DFT results

Tl₂Ga₂Se₃Te in R3m, +1.6% biaxial strain in the (0001) plane / r2SCAN+D3(BJ) / energy relative to the unstrained cell: 3.656 meV/atom / mean in-plane stress, positive in tension: 1.226 GPa
barium zirconium sulfide in C2/m / r2SCAN / mean distance from the Zr site to its 6 nearest neighbours: 2.565 Å
CaLaCu₂As₂ in P3̄m1, on the lattice of CaLaPd2As2 / SevenNet-0 (machine-learned potential) (remark: without LO-TO splitting) / highest zone-center phonon frequency: 139 cm⁻¹
W₂Mo₄C₅Si in P3m1 / r2SCAN+SOC / density of states within about 0.4 eV of the Fermi level: 0.321 states/eV per atom
HfAl₇ in Fm3̄m, on the lattice of HfGa7 / LDA / computed band gap: 0.0 eV
ScIn3 in I4/mmm, on the lattice of YIn3 / r2SCAN+SOC / density of states within about 0.2 eV of the Fermi level: 0.565 states/eV per atom / mean Fermi velocity: 7.016 10⁵ m/s
Ca₂CuO₂F₂ in I4/mmm / vdW-DF2 / formation energy: -2.9 eV per atom
Sr2SnI6 in C2/m, -1.5% biaxial strain in the (001) plane / PET-OMat-S+D3(BJ) (machine-learned potential) / volume: 43 Å³ per atom
Sc₂Co₃Ga in R3̄m, +1% uniaxial strain along [1-100] / HSE06 / density of states within about 0.2 eV of the Fermi level: 0.450 states/eV per atom / energy relative to the unstrained cell: 0.577 meV/atom / uniaxial stress, positive in tension: 1.440 GPa
CsAsN₂ in Fd3̄m / LDA / bulk modulus: 129 GPa
cubic magnesium silicide, +1% biaxial strain in the (001) plane / PBEsol (remark: without LO-TO splitting) / highest zone-center phonon frequency: 274 cm⁻¹ [expt.: unstrained Mg2Si (Fm-3m): highest zone-centre phonon = 266.9 cm⁻¹ (300 K, infrared-active TO mode)]
Ti₂Sn₂Te₃SSe₄ in P1 / HSE06 (remark: doubtful: it includes the strain energy of another functional's geometry) / energy of mixing from TiSnS2Se2 and TiSnTe2Se2 in the C2 structure: 3.150 meV/atom